{"compound": "BiO(IO₃)", "space_group": "#29", "system": "geometry optimized at the r²SCAN+rVV10 level", "method": "mTASK", "calculated energy gap [eV]": 3.63, "experimental value": "optical gap = 3.13 eV (orthorhombic, powder, 298 K, indirect, UV-vis diffuse reflectance)"}
{"compound": "Ba3MgSb2O9", "space_group": "P63/mmc", "method": "PBE0", "calculated energy gap [eV]": 5.68}
{"compound": "triclinic RuP₄", "system": "based on the r2SCAN crystal structure", "method": "PBE0", "calculated energy gap [eV]": 2.59, "experimental value": "band gap = 0.64 eV (h, triclinic, powder, 400 to 550 K, thermal gap, twice the resistivity activation energy, resistivity vs temperature)"}
{"compound": "defect chalcopyrite HgGa₂S₄", "space_group": "#82", "method": "HSE06, corrected for spin-orbit coupling", "calculated energy gap [eV]": 2.63, "experimental value": "band gap = 2.84 eV (defect chalcopyrite, 298 K)"}
{"compound": "Sn2P2S6", "space_group": "Pc", "system": "on the r2SCAN structure", "method": "G0W0 from r2SCAN, plus r2SCAN's shift by spin-orbit coupling", "calculated energy gap [eV]": 3.22}
{"compound": "orthorhombic InVO₄", "method": "r2SCANh", "calculated energy gap [eV]": 4.55}
{"compound": "geikielite (MgTiO₃)", "method": "r2SCANh", "calculated energy gap [eV]": 5.02, "experimental value": "band gap = 3.7 eV (298 K)"}
{"compound": "diamond-cubic Ge", "system": "based on the r2SCAN crystal structure", "method": "HSE06", "calculated energy gap [eV]": 0.78}
{"compound": "Ba4Ge3S9Cl2", "space_group": "P63", "system": "on the r2SCAN+rVV10 structure", "method": "CAM-B3LYP", "calculated energy gap [eV]": 6.59, "experimental value": "band gap = 2.91 eV (hexagonal)"}
{"compound": "eulytine-type Bi₄Ge₃O₁₂", "method": "HSE06", "calculated energy gap [eV]": 4.99, "experimental value": "band gap = 4.1 eV (eulytite, 298 K, approximate value)"}
{"compound": "B3 AlAs", "method": "r2SCAN+rVV10", "calculated energy gap [eV]": 1.75, "experimental value": "band gap = 2.17 eV (300 K)"}
{"compound": "BaPd(IO₃)₄", "space_group": "#1", "system": "based on the r2SCAN crystal structure", "method": "DD-RSH-CAM with spin-orbit coupling", "calculated energy gap [eV]": 5.78, "experimental value": "band gap = 1.97 eV (UV-vis diffuse reflectance)"}
{"compound": "alpha-Bi₂Mo₃O₁₂", "system": "based on the r2SCAN crystal structure", "method": "r2SCAN0", "calculated energy gap [eV]": 4.63, "experimental value": "band gap = 2.88 eV"}
{"compound": "Cs₃Cu₂I₅", "space_group": "#62", "system": "geometry optimized at the r²SCAN+rVV10 level", "method": "an optimally tuned hybrid with spin-orbit coupling", "calculated energy gap [eV]": 5.29, "experimental value": "band gap = 3.8 eV (single crystal)"}
{"compound": "calcite-type FeBO₃", "space_group": "#167", "system": "structure optimized with r2SCAN+U", "method": "r2SCAN0", "calculated energy gap [eV]": 5.14}
{"compound": "InAlP₂", "space_group": "#122", "method": "HSE06", "calculated energy gap [eV]": 2.35, "experimental value": "Al0.5In0.5P (alloy, F-43m): smallest direct gap = 2.69 eV (film, 5 K)"}
{"compound": "Pb2V2O5(SeO3)2", "space_group": "P-1", "method": "rVV10", "calculated energy gap [eV]": 2.30, "experimental value": "Pb2V2O5(SeO3)2 (triclinic): band gap = 2.39 eV"}
{"compound": "Ga₄SnSe₇", "space_group": "#7", "method": "HSEsol", "calculated energy gap [eV]": 2.52, "experimental value": "band gap = 2.55 eV"}
{"compound": "WCl₆", "space_group": "#148", "method": "r2SCAN+D4", "calculated energy gap [eV]": 1.89}
{"compound": "BaFeF₄", "space_group": "#36", "method": "r2SCANh", "calculated energy gap [eV]": 3.09}
{"compound": "MgGa₂S₄", "space_group": "#15", "method": "LDA", "calculated energy gap [eV]": 2.06}
{"compound": "Rb₃Nb₂AsSe₁₁", "space_group": "#9", "method": "rev-vdW-DF2", "calculated energy gap [eV]": 1.08}
{"compound": "BaV₂O₆·H₂O", "space_group": "#19", "system": "based on the r2SCAN crystal structure", "method": "HSE06 with spin-orbit coupling", "calculated energy gap [eV]": 4.73}
{"compound": "KZn₄(BO₃)₃", "space_group": "#13", "method": "r2SCANh", "calculated energy gap [eV]": 4.39}